{"formula": "orthorhombic CsVWO₆", "sg": "Fddd", "xc": "r2SCAN", "theoretical density [g/cm³]": 4.89, "formation energy with respect to competing phases [meV/atom]": 28, "cohesive energy per atom [eV per atom]": 5.82}
{"formula": "monoclinic Zn₂P₂S₆", "sg": "C2/m", "xc": "HSE06", "theoretical bandgap energy [eV]": 3.18, "measured": "optical gap = 3.4 eV"}
{"formula": "monoclinic NaLu(SeO₄)₂", "sg": "C2/m", "xc": "HSE06", "ε_inf": 2.50, "min ω_opt(Γ) [cm⁻¹]": 66, "highest phonon frequency at Γ with the non-analytical term correction [cm⁻¹]": 1023}
{"formula": "hexagonal CaAgAs", "sg": "P6̄2m", "xc": "PET-OMAD, Reuss's bound at 300 K (on a structure that the potential relaxed and DFT didn't)", "bulk modulus in the Reuss approximation at 300 K computed with a machine-learned force field [GPa]": 61}
{"formula": "cubic TbSb", "sg": "Fm3̄m", "xc": "r2SCAN", "volume per atom [Å3/atom]": 30.0, "measured": "volume = 29.36 Å³/atom (diffraction)"}
{"formula": "rhombohedral Ca₂AlNbO₆", "sg": "R3̄", "xc": "PBEsol", "theoretical density [g/cm³]": 4.46}
{"formula": "tetragonal SrAu₂Si₂", "sg": "I4/mmm", "xc": "isotropic Eliashberg theory in r²SCAN", "isotropic Migdal–Eliashberg critical temperature [K]": 0.7}
{"formula": "rhombohedral TlAgF₄", "sg": "R3̄m", "case": "temperature: 300", "xc": "PET-OMAD, anharmonic (SCPH), static frequency at 300 K (on a structure that the potential relaxed and DFT didn't)", "static SCPH frequency of the lowest zone-center optical mode at 300 K using an MLIP [cm⁻¹]": 56}
{"formula": "tetragonal LaNbN₂S", "sg": "P4mm", "case": "gap: HSE06, wavelength: 589, thickness: 500", "xc": "PBE with independent particles and HSE06's gap", "ion-clamped dielectric constant within the independent-particle approximation (IPA)": 9.66}
{"formula": "orthorhombic KLi₆I₇", "sg": "Cmc2₁", "xc": "r²SCAN, of the electrons alone, at long wavelengths", "Δn": 0.015, "optical refractive index": 1.716}
{"formula": "LuTeCl", "sg": "P21/m", "xc": "PBE", "theoretical density [g/cm³]": 5.01, "formation energy with respect to competing phases [meV/atom]": 75, "cohesive energy per atom [eV per atom]": 4.34}
{"formula": "LuCo2B2", "sg": "I4/mmm", "xc": "r2SCAN", "minimum over directions of the r2SCAN phonon-limited resistivity ρ at 300 K [μΩ-cm]": 10.28, "r2SCAN electrical resistivity anisotropy ratio (max/min)": 1.33, "phonon-limited resistivity at 77 K from the Ziman formula (r2SCAN) [μΩ-cm]": 1.24, "phonon-limited temperature coefficient of resistivity α (r2SCAN, 300 K) [% per K]": 0.427, "Drude relaxation time at 300 K [fs]": 16.7, "plasma energy ħω_p (r2SCAN) [eV]": 4.88}
{"formula": "orthorhombic LiCoTiO₄", "sg": "Imma", "xc": "r²SCAN+rVV10", "theoretical density [g/cm³]": 4.41, "formation energy with respect to competing phases [meV/atom]": 29, "cohesive energy per atom [eV per atom]": 5.72}
{"formula": "Ge3Se2Br2", "sg": "Cm", "xc": "the Wannier-Mott model (on r²SCAN's masses and permittivity)", "Wannier exciton Bohr radius aX [Å]": 33.6, "Wannier–Mott exciton Rydberg energy Ry* [eV]": 0.020}
{"formula": "CeTiO4", "sg": "P21/c", "xc": "r2SCAN", "E_f [eV per atom]": -3.48}
{"formula": "tetragonal CsGa₃", "sg": "I4̄m2", "xc": "r²SCAN with independent particles and r²SCAN's gap", "ion-clamped dielectric constant within the independent-particle approximation (IPA)": 29.11, "variation of the optical absorption onset with polarisation [eV]": 0.13}